When monoclinic CuAu2ZnAl (P2_1/m) is calculated with r²SCAN, the volume per atom is 15.2 A^3/atom. We ran r2SCAN+rVV10 on cubic Sr2AuAs (Fm-3m) and found that its volume per atom is 27.0 A^3/atom. When orthorhombic Ba2Ag4Sn5 (Immm) is calculated with r²SCAN, the volume per atom is 27.1 A^3/atom. When PdCu4 (I4/m) is calculated with r²SCAN, the volume per atom is 12.2 A^3/atom. Experiment gives PdCu4 (P42/m) a volume of 12.44 Å³/atom (diffraction). When rhombohedral SrGa2Sb2 (R-3m) is calculated with r2SCAN+rVV10, the volume per atom is 29.1 A^3/atom. When rhombohedral TlTbS2 (R-3m) is calculated with r2SCAN+rVV10, the volume per atom is 25.9 A^3/atom. We ran r²SCAN on tetragonal Y2Ni3PdGe4 (P-4m2) and found that its volume per atom is 16.3 A^3/atom. When tetragonal Ca2ZnGa (P4/mmm) is calculated with r²SCAN, the volume per atom is 24.3 A^3/atom. We ran r²SCAN on tetragonal EuMnNH2 (P4/mmm) and found that its volume per atom is 10.2 A^3/atom. We ran r²SCAN on CsNa2PuF6 (R3) and found that its volume per atom is 17.4 A^3/atom. When tetragonal TiRhPdSn (I-4m2) is calculated with r²SCAN, the volume per atom is 16.0 A^3/atom. We ran r²SCAN on monoclinic Ba2PbNpO6 (C2/m) and found that its volume per atom is 17.4 A^3/atom. We ran r²SCAN on Bi2GeO5 (Pnma) and found that its volume per atom is 15.0 A^3/atom. Measurements on it find a volume of 13.78 Å³/atom (diffraction). We ran r2SCAN+rVV10 on tetragonal Ga2GeTe4 (I-42m) and found that its volume per atom is 32.6 A^3/atom. When trigonal V2MoTe2Se4 (P3m1) is calculated with r2SCAN+rVV10, the volume per atom is 22.9 A^3/atom. We ran r2SCAN+rVV10 on rhombohedral KTaI3Cl3 (R3m) and found that its volume per atom is 38.9 A^3/atom. We ran r2SCAN+rVV10 on rhombohedral PaOI (R-3m) and found that its volume per atom is 24.6 A^3/atom. We ran r²SCAN on Ni7Sb3 (C2/m) and found that its volume per atom is 13.4 A^3/atom. When tetragonal BaMg2GeSi (I4mm) is calculated with r²SCAN, the volume per atom is 24.3 A^3/atom. When Rb3BaPu2O9 (Cm) is calculated with r2SCAN+U, the volume per atom is 17.8 A^3/atom. When tetragonal ZrIn3 (I4/mmm) is calculated with r²SCAN, the volume per atom is 22.3 A^3/atom. When K4Cu3MgF12 (Cmmm) is calculated with r²SCAN, the volume per atom is 12.9 A^3/atom. We ran r2SCAN+rVV10 on rhombohedral Ag2CdSnBr6 (R3) and found that its volume per atom is 28.8 A^3/atom. When Zr2FeSi2 (Immm) is calculated with r²SCAN, the volume per atom is 16.3 A^3/atom. We ran r²SCAN on tetragonal CoRh12Pt3 (P4/mmm) and found that its volume per atom is 13.9 A^3/atom. We ran r²SCAN on Rh5IrS8 (F-43m) and found that its volume per atom is 16.8 A^3/atom. We ran r²SCAN on tetragonal CoPt (P4/nmm) and found that its volume per atom is 13.2 A^3/atom. As measured, CoPt (P4/mmm) has a volume of 13.34 Å³/atom (diffraction). When orthorhombic ZrFe2Al5 (Cmme) is calculated with r²SCAN, the volume per atom is 14.9 A^3/atom. We ran r²SCAN on tetragonal Y5Ru4Pd (P4/mmm) and found that its volume per atom is 19.9 A^3/atom. When LiYbBi (P63mc) is calculated with r2SCAN+rVV10, the volume per atom is 24.6 A^3/atom. We ran r²SCAN on La2ScPd4Sn3 (P-4m2) and found that its volume per atom is 22.8 A^3/atom. When Cs2SrU3S8 (R3m) is calculated with r2SCAN+rVV10, the volume per atom is 35.4 A^3/atom.